- Mo4SSeTe6 (P3m1): rev-vdW-DF2 formation energy -0.37 eV per atom
- monoclinic CaZrPd4P4 (C2/m, monoclinic), (100)-plane biaxial strain: -1%: PET-OMat-S (machine-learned potential) volume 16.1 Å³ per atom
- monoclinic BaCa3O4 (C2/m, monoclinic): MACE-MPA-0 (machine-learned potential) volume 16.1 Å³ per atom
- WZ indium(III) phosphide: GGA-PBE lattice constant a 4.207 Å, lattice constant c 6.902 Å, density 4.578 g/cm³, mean distance to the nearest neighbour 2.578 Å, shortest distance from In to another atom 2.578 Å [experimental value: InP (F-43m): density 4.81 g/cm³; InP (P63mc): a = 4.142, c = 6.801 Å (nanostructure, X-ray diffraction)]
- hexagonal HgIn (P-6m2, hexagonal): DFT-LDA volume 23.6 Å³ per atom [experimental value: HgIn (R-3m): volume 24.12 Å³/atom (diffraction)]
- tetragonal Mn3Co3Sn2 (P4mm, tetragonal), uniaxial strain ε = +1.5% along [100]: GGA-PBEsol (remark: not the ground state) density of states within about 0.2 eV of the Fermi level 1.132 states/eV per atom, spin polarisation near the Fermi level -28.08 %, largest spin moment on one atom 2.669 μB, energy relative to the unstrained cell 1.085 meV/atom, uniaxial stress, positive in tension 1.706 GPa
- cubic elemental tin (Sn) (I-43d, cubic): optB88-vdW theoretical band gap 0.00 eV [experimental value: Sn (α): band gap 0.0 eV (300 K, direct)]
- ilmenite-type MnSnO3 (R-3), +2.25% shear strain between [11-20] and [0001]: PBE+U (remark: not the ground state) largest spin moment on one atom 4.515 μB